Simulation summary

Formula  Space group  Method  Remark  E_f [eV per atom]  lab value
V2Nb2CN3  Pmm2  PET-OMat-S (machine-learned potential)  -  -0.90  -
scheelite-type calcium molybdenum oxide  -  BLYP  doubtful: it includes the strain energy of another functional's geometry  -2.72  formation enthalpy = -1546 kJ/mol (298 K, Kubaschewski's thermochemical tables)
Be2CdSe2Te  Cmc21  DFT-PBEsol  -  -0.58  -
hexagonal ScAgGa  P-6m2, hexagonal  AM05  -  -0.48  -